DFT results

According to HSE06, wurtzite gallium arsenide in P6_3mc, No. 186 has a calculated Eg (direct) of 1.44 eV. Experiment gives GaAs (cubic, F-43m) a band gap of 1.42 eV (direct).
According to HSE06, CuCd2GaTe4 in I-4 has a calculated Eg (direct) of 1.31 eV.
At the HSE06 level, AgBe2GaS4 in I-42m shows a calculated Eg (direct) of 3.62 eV.
At the HSE06 level, orthorhombic magnesium zinc telluride (MgZn2Te3) in Imm2, No. 44 shows a calculated Eg (direct) of 2.49 eV and a bandgap calculated with spin–orbit coupling (SOC) of 2.20 eV.
At the HSE06 level, rhombohedral lanthanum aluminate shows a calculated Eg (direct) of 5.37 eV. Experiment gives it a band gap of 5.6 eV (single crystal, optical measurement).
At the r²SCAN level, cubic zirconium nickel antimonide (Zr3Ni3Sb4) in I-43d, No. 220 shows a calculated Eg (direct) of 0.76 eV.
According to HSE06, ZnSbO3 in R3 has a calculated Eg (direct) of 3.03 eV.
At the HSE06 level, tetragonal zinc beryllium telluride (ZnBe3Te4) in I-42m, No. 121 shows a calculated Eg (direct) of 2.75 eV.
At the HSE06 level, scheelite-type barium molybdate shows a calculated Eg (direct) of 5.59 eV. When BaMoO4 (I41/a) is measured, the band gap is 4.43 eV (Urbach fit of absorption edge).
At the r²SCAN level, trigonal strontium magnesium nitride (SrMg2N2) in P-3m1, No. 164 shows a calculated Eg (direct) of 2.43 eV.
According to HSE06, monoclinic Mg3SeS2 in Cc, No. 9 has a calculated Eg (direct) of 4.12 eV.
At the HSE06 level, rhombohedral barium palladium oxide (Ba4PdO6) in R-3c, No. 167 shows a calculated Eg (direct) of 2.90 eV and a bandgap calculated with spin–orbit coupling (SOC) of 2.89 eV.
According to HSEsol, tetragonal Ag2CuPTe4 in I-4, No. 82 has a calculated Eg (direct) of 0.67 eV, a bandgap calculated with spin–orbit coupling (SOC) of 0.45 eV, a D_calc of 6.14 g/cm^3 and an energy relative to competing phases of 56 meV per atom.
According to HSE06, tetragonal strontium selenate (SrSeO4) in I4_1/a, No. 88 has a calculated Eg (direct) of 5.95 eV.
According to r2SCANh, GaSb3O6 in Cc has a calculated Eg (direct) of 4.28 eV, a bandgap calculated with spin–orbit coupling (SOC) of 4.21 eV, a D_calc of 5.34 g/cm^3 and an energy relative to competing phases of 114 meV per atom.
At the HSE06 level, monoclinic KSmGeSe4 in P2_1, No. 4 (remark: 4f levels left out) shows a calculated Eg (direct) of 2.60 eV and a bandgap calculated with spin–orbit coupling (SOC) of 2.52 eV. Experiment gives it a band gap of 2.2 eV.
At the HSE06 level, triclinic calcium ruthenium oxide (CaRuO4) in P-1, No. 2 shows a calculated Eg (direct) of 2.30 eV.
At the HSE06 level, orthorhombic samarium gallium oxide (Sm3GaO6) in Cmc2_1, No. 36 (remark: 4f levels left out) shows a calculated Eg (direct) of 5.47 eV.
According to HSE06, rhombohedral Pb4SnTeS4 in R3m, No. 160 has a calculated Eg (direct) of 0.71 eV.
According to HSE06+D3, tetragonal Ga4SnSb2Se in I-42m, No. 121 has a calculated Eg (direct) of 0.85 eV, a D_calc of 5.59 g/cm^3 and an energy relative to competing phases of 52 meV per atom.
At the PBE0 level, rhombohedral InAsO3 in R3m, No. 160 shows a calculated Eg (direct) of 5.73 eV, a bandgap calculated with spin–orbit coupling (SOC) of 4.98 eV, a D_calc of 5.07 g/cm^3 and an energy relative to competing phases of 33 meV per atom.
At the HSE06 level, cubic perovskite KPaO3 shows a calculated Eg (direct) of 5.36 eV.
At the r2SCAN+U level, rhombohedral nickel orthotellurate (Ni3TeO6) in R3, No. 146 shows a calculated Eg (direct) of 2.44 eV and a bandgap calculated with spin–orbit coupling (SOC) of 2.37 eV. As measured, Ni3TeO6 (R3) has a band gap of 2.6 eV (single crystal, optical transmittance) and an optical gap of 2.6 eV (roughly, the onset of strong interband transitions, at 4.2 and 300 K, from optical transmittance, on a single crystal).
At the HSE06 level, monoclinic SbO(PO4) in C2/c, No. 15 shows a calculated Eg (direct) of 4.84 eV.